Simulation summary

Crystal, Space group, System, Functional, Cell volume per atom [Å3/atom], lab value
Fe2Rh5Ni intermetallic, #139, -, MACE-MPA-0 (machine-learned potential), 13.6, -
ZrMn2Zn3 intermetallic, #123, -1% isotropic strain within the (001) plane, PET-OMat-S (machine-learned potential), 15.3, -
Hg4SnS4Te, #160, -, PBEsol, 22.3, -
Ag3Rh3Ir6Al4, Cm, at 6 GPa, r2SCAN, 14.2, -
CsRb3P2Cl10, #25, -, r²SCAN+D4, 30.7, -
PdCu, R-3m, at 3 GPa, rSCAN, 13.2, PdCu (Pm-3m) at ambient pressure: volume = 13.34 Å³/atom (diffraction)
Xe, #229, -, SCAN+rVV10, 58.3, -
URhSn5 intermetallic, #123, -, PBEsol, 22.7, -
Ba2SrBr6 (barium strontium bromide), #189, -, HSE06, 32.8, -
WTiTe4 (tungsten titanium telluride), #35, -, rev-vdW-DF2, 26.3, -
Hf3Ti3CoSeS, P-6, +0.8% biaxial strain in the (0001) plane, r2SCAN, 16.5, -
NOBrF4, #108, at a pressure of 1 GPa, PBEsol+D3(BJ), 13.6, -